{"formula": "tetragonal Ni6FeMn", "sg": "P4/mmm", "case": "-1.6% biaxial strain in the (001) plane", "xc": "LDA", "average volume per atom [Å3/atom]": 10.2}
{"formula": "hexagonal WPtSi", "sg": "P-62m", "case": "at 3 GPa", "xc": "SevenNet-l3i5 (machine-learned potential)", "average volume per atom [Å3/atom]": 15.2}
{"formula": "orthorhombic gold(III) oxide", "sg": "Fdd2", "xc": "vdW-DF-C09", "formation energy from the elements [eV per atom]": -0.14, "expt.": "formation enthalpy -3 kcal/mol"}
{"formula": "monoclinic VSiC2", "sg": "Pm", "xc": "PET-OMat-S (machine-learned potential)", "remark": "without LO-TO splitting", "top zone-centre optical mode [cm⁻¹]": 775}
{"formula": "cubic Cr2TlKF6", "sg": "Fm-3m", "case": "+2% biaxial strain in the (001) plane", "xc": "PBEsol", "net spin moment [μB/atom]": 0.80}
{"formula": "orthorhombic PbAu2PSb", "sg": "Amm2", "case": "+1.5% biaxial strain in the (001) plane", "xc": "SevenNet-l3i5 (machine-learned potential)", "strain energy per atom [meV/atom]": 0.659, "⟨σ_∥⟩ (tension positive) [GPa]": 0.234}
{"formula": "rhombohedral AlPt2Co", "sg": "R3m", "xc": "PET-OMat-S (machine-learned potential)", "bulk modulus [GPa]": 186}
{"formula": "HfW2TiO8", "sg": "Pmmm", "case": "-2.4% biaxial strain in the (010) plane", "xc": "r²SCAN", "cell length a [angstrom]": 2.887, "length of lattice vector b [angstrom]": 6.774, "unit-cell parameter c [angstrom]": 6.750, "mass per unit volume [g/cm3]": 9.082, "mean nearest-neighbour distance [angstrom]": 1.977, "min. O–1NN distance [angstrom]": 1.963}
{"formula": "monoclinic TiHfSe4", "sg": "Pm", "xc": "PBE", "energy relative to the P21/m ordering with 50% unlike pairs [meV/atom]": -1.331}
{"formula": "monoclinic Ti2MgP2O10", "sg": "P21/c", "case": "+2.25% shear strain between [010] and [100]", "xc": "PET-OMat-S+D3(BJ) (machine-learned potential)", "strain energy per atom [meV/atom]": 1.319, "shearing stress (τ) [GPa]": 1.610}
{"formula": "cubic TiGe", "sg": "F-43m", "xc": "PBE", "average volume per atom [Å3/atom]": 25.0}
{"formula": "HfTi3Si4", "sg": "Pmmm", "case": "at 2.5 GPa", "xc": "r²SCAN", "average volume per atom [Å3/atom]": 14.9}
{"formula": "rhombohedral PdCo3GeSi3", "sg": "R3", "xc": "PBE", "formation energy from the elements [eV per atom]": -0.37}
{"formula": "zincblende cadmium telluride", "case": "-0.5% uniaxial strain along [111]", "xc": "PBEsol", "average volume per atom [Å3/atom]": 34.1, "expt.": "unstrained CdTe (F-43m): volume 34.01 Å³/atom (diffraction)"}
{"formula": "orthorhombic NiCa2H4", "sg": "Cmmm", "xc": "r²SCAN", "average volume per atom [Å3/atom]": 12.3}
{"formula": "zincblende mercury selenide", "case": "-2.4% biaxial strain in the (111) plane", "xc": "PBEsol+D3(BJ)-ATM", "remark": "without LO-TO splitting", "top zone-centre optical mode [cm⁻¹]": 146, "expt.": "unstrained HgSe (F-43m): highest zone-centre phonon 132 cm⁻¹ (far-infrared reflectivity)"}
{"formula": "rhombohedral ZrAl2PbO6", "sg": "R32", "xc": "PBEsol", "mass per unit volume [g/cm3]": 7.148, "mean nearest-neighbour distance [angstrom]": 1.971, "cell length a [angstrom]": 5.294, "unit-cell parameter c [angstrom]": 12.87, "mean distance between the lead site and the 12 closest atoms [angstrom]": 2.672}
{"formula": "cubic Co4MoTa", "sg": "F-43m", "xc": "MACE-MPA-0 (machine-learned potential)", "Voigt–Reuss–Hill shear modulus [GPa]": 74.37, "E_Hill [GPa]": 200.3, "C11 [GPa]": 313.4, "C12 [GPa]": 170.7, "C44 [GPa]": 76.46}
{"formula": "tetragonal VTiO4", "sg": "I-4m2", "case": "+1.2% biaxial strain in the (110) plane", "xc": "PBEsol", "relative change in the (110) interplanar spacing [%]": -1.254}
{"formula": "cubic Cr4CdMgSe8", "sg": "F-43m", "case": "spins ferromagnetic", "xc": "PBEsol", "calculated energy band gap [eV]": 0.43}
{"formula": "orthorhombic NiRuSi2", "sg": "Pmn21", "xc": "PBE", "Voigt–Reuss–Hill shear modulus [GPa]": 111.7, "E_Hill [GPa]": 281.2, "Poisson's ratio (Hill)": 0.259, "speed of sound (longitudinal, polycrystalline) [km/s]": 7.057, "isotropic aggregate V_S [km/s]": 4.025, "Debye temperature from elastic wave velocities [K]": 566.4}
{"formula": "magnesium iodide", "case": "freestanding sheet", "xc": "r²SCAN", "electron affinity (EA) [eV]": 2.37}
{"formula": "monoclinic Mo7WN8", "sg": "Cm", "case": "+1.5% biaxial strain in the (010) plane", "xc": "SevenNet-0 (machine-learned potential)", "average volume per atom [Å3/atom]": 10.5}
{"formula": "tetragonal Al5In2P7", "sg": "I-4m2", "xc": "GFN1-xTB (tight binding)", "Voigt–Reuss–Hill shear modulus [GPa]": 31.44, "E_Hill [GPa]": 82.03, "C11 [GPa]": 118.8, "C12 [GPa]": 36.23, "C13 [GPa]": 56.04, "C33 [GPa]": 95.30}
{"formula": "Cs2AgInCl6 double perovskite", "sg": "Fm-3m", "case": "+1.5% biaxial strain in the (001) plane", "xc": "PBE", "remark": "doubtful", "harmonic mean of the directional hole effective masses [m_0]": 0.827}
{"formula": "GaInS2", "case": "freestanding sheet", "xc": "r²SCAN", "remark": "doubtful", "electron affinity (EA) [eV]": 4.41}
{"formula": "cuprite cuprous oxide", "case": "at 2 GPa", "xc": "HSE06", "calculated minimum direct energy gap [eV]": 2.102, "expt.": "Cu2O (Pn-3m) at ambient pressure: band gap 2.0 eV (0 K)"}
{"formula": "tetragonal lead titanate", "xc": "PBEsol", "harmonic mean of the directional hole effective masses [m_0]": 0.469}
{"formula": "trigonal Zn2Hg2S3Se", "sg": "P3m1", "xc": "LDA", "formation energy from the elements [eV per atom]": -0.52}
{"formula": "BaSrTi2O6", "sg": "Amm2", "xc": "r²SCAN", "calculated minimum direct energy gap [eV]": 2.753, "expt.": "BaSrTi2O6 (alloy, Pm-3m): smallest direct gap 3.96 eV (film, optical transmittance)"}
{"formula": "NiCo2S4", "sg": "Fd-3m", "xc": "PBE", "remark": "doubtful: it includes the strain energy of another functional's geometry", "formation energy from the elements [eV per atom]": -0.46}
{"formula": "orthorhombic Ti3HfSi8", "sg": "Imm2", "xc": "r²SCAN", "average DOS within approximately ±0.4 eV of the Fermi level [states/eV per atom]": 0.260}